formula; space group; method; remark; result; experimental value
Cu2ZnSnS4; Pmn21; Boltzmann equation in r2SCAN; -; mean lattice thermal conductivity in r2SCAN at 300 K 8.84 W/(m K); Cu2ZnSnS4 (I-4): thermal conductivity 5.1 W/(m K) (single crystal, 295 K, 3-omega method)
Sr6MgH12Br2; P-3; a symmetry test for piezoelectricity; -; "size of the longitudinal piezoelectric coefficient d along c 0.0 pC/N; largest coupling of a longitudinal thickness vibration 0.0 %; largest longitudinal piezoelectric strain coefficient 0.0 pC/N; largest longitudinal piezoelectric stress coefficient 0.00 C/m²; largest transverse coefficient e31,f of a clamped film 0.00 C/m²; largest longitudinal piezoelectric voltage coefficient 0 mV m/N"; -
LiInBr2; I-42d; r2SCAN meta-GGA; -; net magnetic moment 0.00 μB/atom; -
DyPt2Ga2; P4/nmm; r2SCAN meta-GGA; 4f moments left out; net magnetic moment 0.00 μB/atom; -
ScTiN2; P4/mmm; r2SCAN, for the best-conducting or the mean polarisation; -; energy of the lowest plasmon for the best-conducting or the mean polarisation 1.87 eV; -
Cs3LiO; P63/mcm; r2SCAN meta-GGA; -; "least plasma energy over polarisations 2.13 eV; share of sunlight that a flat surface absorbs 60 %; transmittance of daylight through a film 200 nm thick 13 %"; -
Bi2MgTiO6 (bismuth magnesium titanate); P21/c; r2SCAN meta-GGA; -; volume 12.1 Å³/atom; -
alpha-iodic acid; -; r2SCAN+D4; -; formation energy -0.51 eV/atom; formation enthalpy -56.77 kcal/mol (298 K)
Al2TeS4; P42/mnm; r2SCAN+rVV10; -; "lowest optical vibration at Γ 63 cm⁻¹; highest vibration at Γ, with the longitudinal shift 519 cm⁻¹"; -
KZnP; P63/mmc; HSE06 hybrid DFT; -; "calculated least direct gap 1.62 eV; density 3.04 g/cm³; energy above competing phases -92 meV/atom"; -
ordered AgHg0.5Zn0.5; P4/mmm; linear response in PBEsol; -; electron-phonon coupling λ 0.40; -
ScNbGaC; P-6m2; PBEsol, at 300 K with vibrations; -; volume at 300 K with vibrations by PBEsol 15.25 Å³ per atom; -
Cs2Ag3Br7; Pm; r2SCAN+rVV10; -; calculated Kane energy of the transition across the least direct gap 0.10 eV; -
ordered HfSe1.5S1.5; Pm; r2SCAN+D4; -; mean electron effective mass 0.29 m_e; -
BaHgO2; R-3m; r2SCAN+rVV10; -; "lowest optical vibration 79 cm⁻¹; highest vibration at Γ, with the longitudinal shift 714 cm⁻¹; total width of the hyperbolic ranges 232 cm⁻¹"; -
LiCdScF6; P-31c; r2SCAN meta-GGA; -; formation energy -3.41 eV/atom; -
2H-LiNbS2; P63/mmc; G0W0 with spin-orbit coupling; -; calculated band gap 1.15 eV; -
Ca4PH3I2; R-3m; r2SCAN meta-GGA; -; "change of the mean refractive index with pressure 18.89 10⁻³ per GPa; largest stress-optic coefficient 6.73 per TPa; largest acousto-optic figure of merit for longitudinal sound 10.24 10⁻¹⁵ s³/kg; largest Brillouin figure n⁷p²/ρv 423.8 10⁻⁹ m² s/kg"; -
La2TbS4; I-42d; r2SCAN meta-GGA; -; formation energy -2.40 eV/atom; -
Cs2CdTiSe4; Fddd; r2SCAN meta-GGA; -; volume 36.6 Å³/atom; -
Cu2MnSb; R-3m; r2SCAN meta-GGA; -; volume 15.9 Å³/atom; -
Li3Ca4IrN4; Pmmm; r2SCAN meta-GGA; -; net magnetic moment 0.00 μB/atom; -
TlInBr2; Pmma; r2SCAN meta-GGA; -; electronic permittivity by r2SCAN 6.16; -
NaTaXe2Cl6; Fm-3m; r2SCAN+rVV10; -; net magnetic moment 0.00 μB/atom; -